PW91 predicts that InAlO3 [R3c] has a CBM effective mass of 0.27 m₀. PBE+U gives VKRb2F7 [P4/mbm] a maximum site-projected spin moment of 0.980 μB. WC predicts that TaMn6Al3As3 [P-6m2] has a mean density of states in a window of roughly ±0.4 eV centred on E_F of 0.616 states/eV per atom, a spin polarization near the Fermi level of 3.61 % and a maximum site-projected spin moment of 2.069 μB. When SnBaO3 (Pm-3m) is measured, the band gap is 2.99 eV (cubic perovskite, single crystal, 300 K, optical absorption). GW (G0W0@LDA) predicts that cubic perovskite SnBaO3 has a computed E_g of 2.3 eV. HSE06@PBE predicts that CaCN2 [R-3m] (+1.2% uniaxial strain along [11-20]) has a computed E_g of 4.7 eV. GGA-PBE gives CdCaF4 [R-3m] a V/N of 14 Å³/atom. GGA-PBE predicts that ZnSiN2 [P3m1] (+1% uniaxial strain along [0001]) has a directional harmonic mean hole mass ⟨1/m_h*⟩⁻¹ of 0.553 m₀, an elastic strain energy of 0.984 meV atom⁻¹ and a uniaxial stress (+ tensile, − compressive) of 3.313 GPa. PET-OMat-S (machine-learned potential) gives InGa3N3As [P3m1] an enthalpy of formation of -0.1 eV per atom. Measurements on ZnS (P63mc) find a volume of 19.81 Å³/atom (diffraction). GGA-PBE gives wurtzite ZnS [P63mc] a V/N of 20 Å³/atom. PBE+D3(BJ) predicts that Ga6SeS5 [Cm] has an enthalpy of formation of -0.7 eV per atom. When unstrained TiO2 (phase not stated) is measured, the band gap is 3.2 eV. r²SCAN+rVV10 gives TiO2 [Fm-3m] (lattice parameters set to HfO2 values) a computed E_g of 1.3 eV. PBEsol+D3(BJ) predicts that CuPt-ordered In2AsSb has a V/N of 30 Å³/atom. GGA-PBEsol predicts that HfGeSi2O8 [Pm] (ε_biax = -1.5% in the (010) plane) has a computed minimum direct band gap of 2.093 eV. GGA-PBEsol predicts that cubic SiAs2 has a compression modulus of 91 GPa. As measured, Mo (Im-3m) has a volume of 15.59 Å³/atom (diffraction). vdW-DF-cx gives Mo [Im-3m] a V/N of 15 Å³/atom. r²SCAN gives vacancy-ordered double perovskite SnRb2Br6 a V/N of 35 Å³/atom.